Computed values

[DFT-PBE] NaCl-type LaSe: volume per atom = 28.5 Å3/atom; vs experiment: volume = 27.60 Å³/atom (diffraction)
[DFT-r2SCAN] Zn4GeSiO8 (I-4), +2% uniaxial strain along [110] (remark: doubtful): harmonic mean of the directional hole effective masses = 2.731 m_0
[DFT-PBEsol] SiO2 (Fddd), +1% biaxial strain in the (001) plane: harmonic mean of the directional hole effective masses = 2.312 m_0, ΔE vs. the undeformed cell = 0.987 meV/atom, ⟨σ_∥⟩ (tension positive) = 1.310 GPa
[DFT-PBE] PbSb2O6 (P-31m, no. 162), under 1.5 GPa pressure: computed smallest direct gap = 2.335 eV
[DFT-PBE] Li2TaNbO6 (Amm2), +4.5% biaxial strain in the (100) plane, other dimensions held: ΔE vs. the undeformed cell = 19.33 meV/atom, ⟨σ_∥⟩ (tension positive) = 4.566 GPa
[revTPSS] CuAlO2 (P3m1, no. 156): mean Fermi velocity ⟨v_F⟩ = 1.123 10⁵ m/s
[rigid-ion Morse (force field)] Ba3ZrTi2O9 (P4mm) (remark: doubtful): volume per atom = 13.5 Å3/atom
[DFT-PBE] Ge3Si7 (Imm2) (remark: doubtful: it includes the strain energy of another functional's geometry): ΔE_f = 0.02 eV per atom
[DFT-PBEsol] 2H-SiC, wurtzite input cell: isotropic shear modulus μ (Hill approximation) = 184.7 GPa, VRH-averaged elastic modulus E = 433.8 GPa, second-order elastic constant C11 = 503.5 GPa, second-order elastic constant C12 = 110.3 GPa, second-order elastic constant C13 = 56.35 GPa; vs experiment: SiC (phase not stated): Young's modulus = 410 GPa (ceramic, sintered); SiC (α, P63mc): shear modulus = 200 GPa
[PBE+U] Gd3Sc8Ru4 (Fm-3m, no. 225): total magnetic moment per atom = 1.49 μ_B/atom
[DFT-PBEsol] Sr2ZrSnO6 (Pmm2), at 6 GPa: computed band-gap energy = 3.05 eV
[GW (G₀W₀@PBE)] GaAlBAs3 (P3m1, no. 156): computed band-gap energy = 0.73 eV